Simulation summary

compound & symmetry & case & experiment & method & remark & volume [Å³ per atom] \\
\hline
monoclinic CsZnInBr2Cl4 & C2 & - & - & DFT-r2SCAN & - & 33.4 \\
tetragonal KAg2SbSe4 & I-42m & - & - & HISS & - & 29.3 \\
trigonal HfPtS4 & P-3m1 & - & - & r2SCAN+D3(BJ) & - & 20.6 \\
rhombohedral Mn & R-3m & -1% biaxial strain in the (0001) plane & unstrained Mn (I-43m): volume = 12.21 Å³/atom (298 K, diffraction) & MS-B86bl & - & 10.2 \\
rhombohedral In5N2P2As & R3m & +2.4% biaxial strain in the (0001) plane & - & DFT-r2SCAN & - & 22.6 \\
monoclinic Be2Pb2P3Sb & C2 & - & - & DFT-PBEsol & - & 22.3 \\
NbAl4 & R-3m & - & - & MS1 & - & 16.9 \\
KAgCdSeS & P-1 & - & - & WC & doubtful: it relaxed to a cell whose proportions differ from the given one's by over 8% & 26.4 \\
cubic Sc4CuAg3 & Im-3m & - & - & PET-OMAD-S (machine-learned potential) & - & 18.7 \\
trigonal Pb6SSe4Te & P3m1 & - & - & DFT-PBEsol & - & 28.7 \\
NiPb4 & Fmmm & - & - & DFT-r2SCAN & - & 27.5 \\
Al3Ga2As5 & Imm2 & - & - & PET-OMAD-S (machine-learned potential) & - & 22.9 \\
trigonal HgSiSbH & P3m1 & - & - & r2SCAN+rVV10 & - & 26.2 \\
cubic Sc3YO & Pm-3m & at 0.5 GPa & - & DFT-PBEsol & - & 19.0 \\
InB2NSb2 & Cm & - & - & DFT-PBEsol & - & 18.0 \\
Cd5SSe3Te & I4mm & - & - & DFT-HSE06 & - & 23.8 \\